* C<sub>4</sub>H<sub>8</sub>N<sub>10</sub>O<sub>8</sub> in P-1, under 6 GPa pressure: r²SCAN+D3(BJ) directionally averaged hole effective mass (harmonic mean) 3.009 mₑ
* C<sub>4</sub>H<sub>12</sub>Si in Pnma: rVV10 directionally averaged hole effective mass (harmonic mean) 2.084 mₑ
* PbSnO<sub>3</sub> in P4mm: optB86b-vdW (remark: doubtful) directionally averaged hole effective mass (harmonic mean) 1.717 mₑ
* TeBr in P-1, on the lattice of TeI: r²SCAN+D3(BJ) directionally averaged hole effective mass (harmonic mean) 2.285 mₑ
* MgGa<sub>2</sub>SnO<sub>6</sub> in P-3m1: DFT (LDA) (remark: doubtful: it relaxed to a cell whose proportions differ from the given one's by over 8%) directionally averaged hole effective mass (harmonic mean) 0.783 mₑ
* Nb2MoO8 in Cmm2, at 2.5 GPa: DFT-PBEsol directionally averaged hole effective mass (harmonic mean) 2.271 mₑ
* MgBi<sub>2</sub>O<sub>4</sub> in C2/m, under 3 GPa pressure: GAM directionally averaged hole effective mass (harmonic mean) 0.948 mₑ
* YCuSe<sub>2</sub> in C2/m: DFT-PBEsol directionally averaged hole effective mass (harmonic mean) 0.340 mₑ, Voigt–Reuss–Hill shear modulus 28.30 GPa, isotropic Young's modulus in the Voigt–Reuss–Hill (VRH) scheme 72.97 GPa, ν<sub>VRH</sub> 0.289, longitudinal wave speed c<sub>L</sub> in a polycrystal 4.049 km s⁻¹
* Mn<sub>3</sub>WO<sub>6</sub> in R-3, -1% strain applied along the [11-20] axis: DFT-r2SCAN (remark: not the ground state; doubtful) directionally averaged hole effective mass (harmonic mean) 2.278 mₑ
* BiAsTe<sub>3</sub> in P2<sub>1</sub>/m: DFT-r2SCAN directionally averaged hole effective mass (harmonic mean) 0.460 mₑ
* Rb2SrSn2S4 in C2/m: LAK directionally averaged hole effective mass (harmonic mean) 0.656 mₑ
* InAlGe<sub>2</sub>O<sub>7</sub> in C2/m: DFT-r2SCAN (remark: doubtful) directionally averaged hole effective mass (harmonic mean) 2.689 mₑ
* ZnP<sub>2</sub> in Pna2<sub>1</sub>: DFT-HSE06 (remark: doubtful) directionally averaged hole effective mass (harmonic mean) 0.594 mₑ; vs observed: ZnP2 (P21/c): hole mass = 4.27 m_e (along a, exciton reflectivity and transmission spectra)
* chalcopyrite ZnSiAs<sub>2</sub>, +2.4% strain applied along the [001] axis: N12 directionally averaged hole effective mass (harmonic mean) 0.155 mₑ
* C<sub>4</sub>H<sub>10</sub>N<sub>2</sub>S<sub>4</sub> in P2<sub>1</sub>/c, [010], [001] shear strain component = +3%: DFT (LDA) directionally averaged hole effective mass (harmonic mean) 1.318 mₑ
* CaV<sub>2</sub>O<sub>6</sub> in C2/m, -0.5% strain applied along the [010] axis: MS0 (remark: doubtful) directionally averaged hole effective mass (harmonic mean) 3.515 mₑ
* LiAlS<sub>2</sub> in R3m: TASK directionally averaged hole effective mass (harmonic mean) 0.849 mₑ
* SnHg<sub>3</sub>S<sub>4</sub> in P-43m, +2% equibiaxial strain in (001), other strain components zero: DFT-PBEsol (remark: doubtful: the gap is so narrow that the bands may be inverted) directionally averaged hole effective mass (harmonic mean) 0.979 mₑ
* K<sub>2</sub>TlPO<sub>4</sub> in Imm2, biaxially strained by +0.75% in the (001) plane: r²SCAN+D3(BJ) (remark: doubtful) directionally averaged hole effective mass (harmonic mean) 1.491 mₑ
* K<sub>2</sub>SI<sub>3</sub>Br<sub>3</sub> in Fmm2: DFT-PBEsol (remark: doubtful) directionally averaged hole effective mass (harmonic mean) 0.705 mₑ
* SnBiSbTe4 in P21/m: mTASK directionally averaged hole effective mass (harmonic mean) 0.144 mₑ
* Cd<sub>2</sub>HfTiO<sub>6</sub> in R3, -3% strain applied along the [0001] axis: DFT-PBEsol (remark: doubtful) directionally averaged hole effective mass (harmonic mean) 1.402 mₑ
* NaICl<sub>2</sub> in P6<sub>3</sub>/mmc: DFT-PBEsol directionally averaged hole effective mass (harmonic mean) 1.246 mₑ
* CsMg<sub>3</sub>ZnBiAs<sub>2</sub> in Pmm2: TASK directionally averaged hole effective mass (harmonic mean) 0.433 mₑ